[PBEsol] AlB₂ [#191], -4.5% (0001) biaxial strain, out-of-plane dimension fixed (remark: without LO-TO splitting): top optical phonon = 1174 cm⁻¹ [observed: unstrained AlB2 (hexagonal AlB2-type, P6/mmm): highest zone-centre phonon = 980 cm⁻¹ (Raman scattering)]
[PBEsol] SrMg2Bi2 [P-3m1]: calculated smallest direct gap = 0.512 eV
[PBEsol0] Ba2LaTaO6 [C2/m]: calculated smallest direct gap = 5.915 eV
[PET-OMat-S (machine-learned potential)] BaFe₂ZrO₆ [#123]: volume = 12.1 Å³ per atom